{"compound": "BaPd3Si5", "space_group": "Pmmn, orthorhombic", "method": "r²SCAN", "E_form [eV/atom]": -0.43}
{"compound": "TiRu3B2", "space_group": "Pnma, orthorhombic", "method": "r²SCAN", "E_form [eV/atom]": -0.51}
{"compound": "La2NiSnS6", "space_group": "P21/c", "method": "r2SCAN+rVV10", "site magnetic moment (max.) [μB]": 1.44, "magnetisation μ0M [T]": 0.00, "ferromagnetic stabilization energy relative to the lowest competing magnetic order [meV per magnetic atom]": -6}
{"compound": "Sr3MgTcO6", "space_group": "R-3c, rhombohedral", "method": "HSE", "calculated band-gap energy [eV]": 3.35}
{"compound": "LiCo(PO4)(OH)", "space_group": "P-1, triclinic", "method": "r2SCAN+U", "elastic shear modulus [GPa]": 81, "modulus of elasticity [GPa]": 197}
{"compound": "Ga-III", "system": "spin-restricted", "expt.": "Ga (Cmcm): volume = 18.63 Å³/atom (220 K, diffraction)", "method": "r²SCAN", "average volume per atom [A^3/atom]": 17.8}
{"compound": "Co7Ge", "space_group": "C2/m, monoclinic", "method": "r²SCAN", "mass density [g cm⁻³]": 8.95, "energy above the convex hull of competing phases [meV per atom]": 34, "crystal binding energy relative to isolated atoms [eV/atom]": 4.61, "density of states at the Fermi level [per eV per atom]": 0.87}
{"compound": "CuRuO3", "space_group": "P2/m, monoclinic", "method": "r²SCAN", "mass density [g cm⁻³]": 6.56, "energy above the convex hull of competing phases [meV per atom]": 62, "crystal binding energy relative to isolated atoms [eV/atom]": 4.70, "density of states at the Fermi level [per eV per atom]": 0.19}
{"compound": "YMo2N3", "space_group": "C2/m, monoclinic", "method": "r²SCAN", "mass density [g cm⁻³]": 7.23, "energy above the convex hull of competing phases [meV per atom]": 54, "crystal binding energy relative to isolated atoms [eV/atom]": 5.96, "density of states at the Fermi level [per eV per atom]": 0.08}
{"compound": "Zr3N4", "space_group": "C2/m", "system": "no spin", "expt.": "Zr3N4 (I-43d): volume = 10.94 Å³/atom (diffraction)", "method": "r²SCAN", "average volume per atom [A^3/atom]": 13.6}
{"compound": "CaY2S4", "space_group": "P2/m, monoclinic", "method": "r2SCAN+rVV10", "calculated band-gap energy [eV]": 1.79}
{"compound": "Sc2Te3", "space_group": "Fddd", "system": "(012) surface", "method": "r2SCAN+rVV10", "surface energy σ [J m-2]": 0.59}
{"compound": "TiV5Ga2", "space_group": "P-4m2, tetragonal", "method": "r²SCAN", "bulk modulus K [GPa]": 131}
{"compound": "Ta3Bi5", "space_group": "P4/mmm, tetragonal", "method": "r2SCAN+rVV10", "E_form [eV/atom]": 0.34}
{"compound": "BiCu2InTe4", "space_group": "P1", "method": "the learned potential PET-MAD, at its own relaxed structure and not DFT's", "equilibrium volume predicted by a machine-learned interatomic potential [A^3/atom]": 30.16, "E_f (MLIP energies, MLIP-relaxed geometries) [eV/atom]": -0.270, "ΔE_MLIP vs. competing phases (all phases MLIP-relaxed) [meV per atom]": 20}
{"compound": "ThFe2As2", "space_group": "I4/mmm", "method": "r²SCAN", "site magnetic moment (max.) [μB]": 2.98, "magnetisation μ0M [T]": 0.00, "abs(P(EF)) [%]": 0.00, "ferromagnetic stabilization energy relative to the lowest competing magnetic order [meV per magnetic atom]": -32}